Calculated properties

* WC-type niobium(III) nitride, under uniaxial strain of +2% in the [112̄0] direction: LDA mean density of states in a window of roughly ±0.2 eV centred on EF 0.121 states/eV per atom, intraband plasma frequency ωp (isotropic average) 1.842 eV, ⟨ρλ⟩ (orientational average) 52.61 10⁻¹⁶ Ω m², strain energy per atom 6.832 meV/atom, tension-positive uniaxial stress 10.01 GPa; vs expt.: NbN (Fm-3m): plasma energy = 10.6 eV (film, ellipsometry)
* L12 Al₃Lu [No. 221]: PW91 calculated band gap 0.0 eV; vs expt.: band gap = 0 eV (a metal, no gap)
* ZnSe [Fm-3m]: LAK V/N 20 Å3/atom; vs expt.: ZnSe (F-43m): volume = 22.55 Å³/atom (diffraction)
* PdSb [P63/mmc], on the lattice of NiSb: LAK mean density of states in a window of roughly ±0.2 eV centred on EF 0.328 states/eV per atom, Fermi velocity averaged over the Fermi surface 8.894 10⁵ m/s
* half-Heusler NiScSb [No. 216], (111) in-plane biaxial strain of +1%: HSE06 calculated band gap 0.3 eV; vs expt.: unstrained NiScSb (F-43m): band gap = 0.38 eV (Arrhenius fit of resistivity)
* orthorhombic CuAl [No. 59]: PBEsol D_calc 5.702 g cm⁻³, average nearest-neighbor distance 2.491 Å, lattice constant a 2.857 Å, b-axis lattice constant 3.608 Å, c lattice constant 5.116 Å, average Al-site bond length (12 nearest neighbors) 2.672 Å; vs expt.: CuAl (body-centered orthorhombic): density = 5.13 g/cm³
* tetragonal Al₂InP₃ [No. 119]: PBE0@PBE calculated lowest direct bandgap 3.173 eV
* zinc-blende boron monophosphide [No. 216], biaxially strained by +1.5% in the (110) plane, cell otherwise fixed: GFN1-xTB (tight binding) calculated band gap 2.0 eV; vs expt.: unstrained BP (F-43m): band gap = 2.0 eV (300 K)
* hcp yttrium: LDA mean density of states in a window of roughly ±0.2 eV centred on EF 1.916 states/eV per atom, Fermi velocity averaged over the Fermi surface 2.587 10⁵ m/s
* θ-TaN [P-6m2]: PBEsol mean density of states in a window of roughly ±0.4 eV centred on EF 0.059 states/eV per atom
* rock-salt yttrium monoantimonide [No. 225]: PBE V/N 30 Å3/atom; vs expt.: volume = 29.28 Å³/atom (diffraction)
* cubic LiZnN (lithium zinc nitride) [No. 216]: PBEsol calculated band gap 0.7 eV; vs expt.: band gap = 1.91 eV (at an unstated temperature)
* zinc-blende cadmium(II) sulfide: LDA E − EWZ 0.95 meV/atom
* Ag (metallic silver), biaxially strained by -3% in the (001) plane, cell otherwise fixed: r2SCAN electron-phonon resistivity at 300 K 1 uOhm cm; vs expt.: unstrained Ag (fcc, Fm-3m): resistivity = 1.61 μΩ cm (298 K)
* cubic ordered BeSe₀.₇₅S₀.₂₅ [No. 215]: PBEsol D_calc 3.907 g cm⁻³, average nearest-neighbor distance 2.160 Å, lattice constant a 5.061 Å, average bond length from Se to its 4 closest atoms 2.213 Å, average bond length from S to its 4 closest atoms 2.129 Å
* orthorhombic Mo₂Ta [No. 69]: LAK mean density of states in a window of roughly ±0.2 eV centred on EF 0.481 states/eV per atom, Fermi velocity averaged over the Fermi surface 7.713 10⁵ m/s
* Pb2MgS2Se [P-3m1]: SCAN (remark: doubtful: it includes the strain energy of another functional's geometry) heat of formation -0.9 eV/atom
* trigonal WSiN₂ [No. 156]: PET-OMAD-S (machine-learned potential) c44 120.4 GPa, Poisson's ratio νH in the Hill approximation 0.286, longitudinal wave velocity of the polycrystalline aggregate 6.885 km/s, polycrystalline shear wave velocity 3.769 km/s, θD^el 573.3 K
* tetragonal WVSi₄ [No. 123]: PBEsol electron-phonon resistivity at 300 K 15 uOhm cm
* InP (indium monophosphide), biaxially strained by +1.5% in the (001) plane, cell otherwise fixed: GFN1-xTB (tight binding) strain energy per atom 5.284 meV/atom, average in-plane normal stress (+ tensile, − compressive) 2.040 GPa
* ZrTa3C4 [Pm-3m]: PBEsol longitudinal wave velocity of the polycrystalline aggregate 7.036 km/s, polycrystalline shear wave velocity 4.250 km/s, θD^el 622.7 K
* rhombohedral LiAsF₆ (lithium hexafluoroarsenate(V)) [No. 148]: r2SCAN heat of formation -2.6 eV/atom
* HfNbB2 [R-3m]: PBE calculated band gap 0.0 eV
* AlH3 [R-3c], -1% biaxial strain in the (10-10) plane: PBEsol longitudinal wave velocity of the polycrystalline aggregate 8.295 km/s, polycrystalline shear wave velocity 5.600 km/s, θD^el 920.0 K